Formula & Space group & System & Theory & Remark & Result & expt. \\
\hline
ZnW$_2$O$_4$ & Fd$\bar{3}$m & under biaxial strain of -0.75% in the (111) plane & HSE & - & density of states N(E) averaged over approximately E$_F$ ± 0.4 eV 0.291 states/eV per atom; E$_{strained}$ − E$_{unstrained}$ 0.485 meV/atom; ⟨σ$_∥$⟩ (tension positive) -0.975 GPa & - \\
Zr$_3$WC$_4$ & Amm2 & - & GGA-PBEsol & - & density of states N(E) averaged over approximately E$_F$ ± 0.2 eV 0.456 states/eV per atom; Hill-averaged shear modulus G$_H$ 53.45 GPa; Young's modulus (Voigt–Reuss–Hill average) 145.9 GPa; ν$_H$ 0.365; speed of sound (longitudinal, polycrystalline) 6.009 km/s; polycrystalline transverse sound velocity 2.774 km/s & - \\
LiScRhAs & F-43m & - & PET-MAD-S 1.6 (machine-learned potential) & without LO-TO splitting & highest-frequency Γ mode without LO–TO splitting 356 cm⁻¹ & - \\
ZrSiCSn & P3m1 & - & HISS & - & density of states N(E) averaged over approximately E$_F$ ± 0.2 eV 0.346 states/eV per atom; mean Fermi speed 3.937 10⁵ m/s & - \\
SnGeSe$_4$ & I$\bar{4}$ & - & r²SCAN & - & cell volume per atom 30.4 Å³ per atom & - \\
Co$_3$Ta & Fmmm & - & optB86b-vdW & - & computed band gap E$_g$ 0.00 eV & - \\
SnNi$_2$O$_4$ & Fd$\bar{3}$m & - & rigid-ion Morse (force field) & not the ground state & frequency of the lowest Γ-point optical mode (negative values denote imaginary frequencies) 140.4 cm⁻¹ & - \\
Sn$_3$Ti$_2$C$_5$ & P3m1 & - & GGA-PBEsol & - & hole conductivity effective mass (directional harmonic mean) 0.460 m0; Hill-averaged shear modulus G$_H$ 71.91 GPa; Young's modulus (Voigt–Reuss–Hill average) 185.3 GPa; second-order elastic constant C$_{11}$ 267.7 GPa; second-order elastic constant C$_{12}$ 119.9 GPa & - \\
ZnRhSc$_2$ & P4/mmm & - & r2SCAN+rVV10 & - & ΔH$_f$ -0.74 eV/atom & - \\
Au$_5$CuAs$_2$ & I4/mmm & - & GGA-PBEsol & - & conduction-band effective mass 0.08 m0 & - \\
Ba$_2$N$_2$H & C2/c & under biaxial strain of +1% in the (001) plane & HSE & - & density of states N(E) averaged over approximately E$_F$ ± 0.2 eV 0.148 states/eV per atom & - \\
VNb$_2$HfC$_4$ & I4/mmm & - & LDA & - & density of states N(E) averaged over approximately E$_F$ ± 0.2 eV 0.408 states/eV per atom & - \\
NiAl2 & P-62m & - & GGA-PBEsol & - & density of states N(E) averaged over approximately E$_F$ ± 0.2 eV 0.372 states/eV per atom & - \\
InAgSb & Ima2 & - & r²SCAN & - & cell volume per atom 23.6 Å³ per atom & - \\
RuRb$_4$O$_4$ & C2/m & - & HSE & - & lattice parameter along the a axis 9.761 Å; b 6.499 Å; unit-cell parameter c 6.448 Å; ρ$_{calc}$ 4.320 g/cm^3; ⟨d$_{NN}$⟩ 2.290 Å; conventional unit-cell parameter β 107.7 deg & - \\
Ti$_3$S$_2$Se$_4$ & P3m1 & with the lattice vectors of Zr$_3$S$_2$Se$_4$ & rVV10 & doubtful: the gap is so narrow that the bands may be crossed or inverted & computed band gap E$_g$ 0.11 eV & - \\
BiF3 & Cmcm & - & PET-MAD-S 1.6 (machine-learned potential) & - & cell volume per atom 13.5 Å³ per atom & BiF3 (Fm-3m): volume = 12.09 Å³/atom (295 K, diffraction) \\
Hf$_2$CS & R$\bar{3}$m & - & PET-MAD-S 1.6 (machine-learned potential) & - & bulk modulus B 167 GPa & - \\
ZnCdGeO$_4$ & Imma & - & r²SCAN & - & ρ$_{calc}$ 6.424 g/cm^3; ⟨d$_{NN}$⟩ 1.961 Å; lattice parameter along the a axis 6.035 Å; b 6.056 Å; unit-cell parameter c 8.896 Å; mean distance d$_{avg}$ of the 6 nearest atoms from the Ge site 1.955 Å & - \\
C15 Co$_2$La & Fd$\bar{3}$m & - & vdW-DF-C09 & - & net spin moment 0.06 μ_B/atom & - \\
In3NAs2 & P3m1 & +2% biaxial strain in the (10-10) plane, other dimensions held & HSE & - & density of states N(E) averaged over approximately E$_F$ ± 0.2 eV 0.090 states/eV per atom; E$_{strained}$ − E$_{unstrained}$ 9.431 meV/atom; ⟨σ$_∥$⟩ (tension positive) 3.009 GPa & - \\
Hg$_2$Cd$_2$SeTe$_3$ & P3m1 & - & GGA-PBEsol & - & second-order elastic constant C$_{44}$ 11.21 GPa; ν$_H$ 0.359; speed of sound (longitudinal, polycrystalline) 2.974 km/s; polycrystalline transverse sound velocity 1.393 km/s; Debye temperature (elastic) 145.7 K & - \\
Li$_2$KF$_3$ & Immm & under biaxial strain of -1.6% in the (010) plane & HISS & - & cell volume per atom 11.3 Å³ per atom & - \\
WZrHfC$_2$ & R3m & - & SevenNet-0 (machine-learned potential) & - & Hill-averaged shear modulus G$_H$ 82.39 GPa; Young's modulus (Voigt–Reuss–Hill average) 221.7 GPa; second-order elastic constant C$_{11}$ 355.4 GPa; second-order elastic constant C$_{12}$ 162.3 GPa; second-order elastic constant C$_{13}$ 190.1 GPa; second-order elastic constant C$_{33}$ 357.1 GPa & - \\
AgAuCuVTe4 & P222 & - & HSE & - & ΔH$_f$ -0.29 eV/atom & - \\
FeLiF$_6$ & P312 & - & GGA-PBEsol & doubtful & conduction-band effective mass 3.90 m0 & - \\
AlGa$_4$N$_2$As$_3$ & R3m & under biaxial strain of -0.5% in the (0001) plane & rMS-RPBEl & - & density of states N(E) averaged over approximately E$_F$ ± 0.2 eV 0.102 states/eV per atom & - \\
RhLaSi$_3$ & Fmm2 & - & HISS & - & cell volume per atom 17.6 Å³ per atom & - \\
Sn$_2$CdPbSe$_4$ & C2/m & under biaxial strain of +1.5% in the (010) plane & r²SCAN & - & E$_{strained}$ − E$_{unstrained}$ 3.033 meV/atom; ⟨σ$_∥$⟩ (tension positive) 1.157 GPa & - \\
PtSrSi$_3$ & I4mm & at p = 5 GPa & HSE & - & computed band gap E$_g$ 0.00 eV & - \\
Ga$_4$N$_3$P & P3m1 & - & BEEF-vdW & - & cell volume per atom 13.9 Å³ per atom & - \\
Cu$_2$Pt$_3$W & P4/mmm & - & rVV10 & - & density of states N(E) averaged over approximately E$_F$ ± 0.2 eV 0.615 states/eV per atom & - \\